Computed values

Within MACE-MPA-0 (machine-learned potential), Ru is found to have a modulus of rigidity (Hill average) of 215.4 GPa, a Hill-averaged Young's modulus of 537.5 GPa, a ΔE vs. FCC of -116.2 meV per atom, a Poisson's ratio from the Hill-averaged bulk and shear moduli of 0.248, a polycrystalline longitudinal sound velocity of 7.285 km s⁻¹ and a polycrystalline transverse sound velocity of 4.218 km s⁻¹. Measurements on it find a shear modulus of 191.1 GPa (single crystal, Hill average of measured single-crystal constants), a Young's modulus of 414 GPa (annealed), a Poisson's ratio of 0.25 (hcp, 298 K, annealed), a longitudinal speed of sound of 6728 m/s (polycrystal, 293 K) and a transverse speed of sound of 3740 m/s (hcp).
monoclinic InTaP2O8 in C2/m was studied in HSE06 hybrid DFT, where its ΔHf equals -2.4 eV/atom.
cubic Mn4N in Pm-3m (+1.6% uniaxial strain along [111]) was studied in PBEsol+DMFT, where its max. long-lived d moment (PM state) equals 3.084 μB and its max. d-shell μ_inst equals 3.405 μB.
Within r2SCAN meta-GGA, reidite (ZrSiO4) in I41/a is found to have a ΔHf of -3.4 eV/atom. Experiment gives ZrSiO4 (phase not stated) a formation enthalpy of -2036 kJ/mol (298 K).
orthorhombic HfIrAg in Cmcm was studied in SevenNet-0 (machine-learned potential) (remark: doubtful: it relaxed to a cell whose proportions differ from the given one's by over 8%), where its bulk modulus B0 equals 153 GPa.
hexagonal AlGa5N5As in P-6m2 was studied in HSE06+D3(BJ), where its calculated lowest direct bandgap equals 0.960 eV.
Within DFT (PBEsol), FeAlPb in I4mm (remark: doubtful: two programs disagree under PBEsol) is found to have an elastic stiffness coefficient c12 of 55.07 GPa, an elastic stiffness coefficient c13 of 21.15 GPa, an elastic stiffness coefficient c33 of 23.32 GPa, an elastic stiffness coefficient c44 of 19.42 GPa, a highest spin moment of any atom of 1.467 μB and a Poisson's ratio from the Hill-averaged bulk and shear moduli of 0.236.
tetragonal Mn3CoPtNi in P4mm was studied in AM05, where its electronic density of states near the Fermi level (within about 0.2 eV) equals 0.657 states/eV per atom, its spin polarisation in the vicinity of the Fermi level equals 18.68 % and its highest spin moment of any atom equals 3.569 μB.
orthorhombic BiSbO4 in Cmmm was studied in r2SCAN meta-GGA, where its ΔHf equals -1.4 eV/atom.
MnIr2Al3 in P4/mmm was studied in DFT (PBEsol), where its magnetic moment per atom equals 0.3 μ_B/atom.
Sn4SSe2Te in P4/mmm was studied in DFT-LDA, where its elastic stiffness coefficient c44 equals 16.48 GPa, its Poisson's ratio from the Hill-averaged bulk and shear moduli equals 0.274, its polycrystalline longitudinal sound velocity equals 4.046 km s⁻¹, its polycrystalline transverse sound velocity equals 2.258 km s⁻¹ and its Debye temperature from elastic wave velocities equals 250.0 K.
tetragonal TiCo2Al in P4/mmm was studied in DFT (PBEsol), where its electronic density of states near the Fermi level (within about 0.4 eV) equals 0.753 states/eV per atom, its spin polarisation in the vicinity of the Fermi level equals 10.10 % and its highest spin moment of any atom equals 0.252 μB. In experiments on TiCo2Al (Fm-3m), the ordered moment is 0.35 μB (for Co).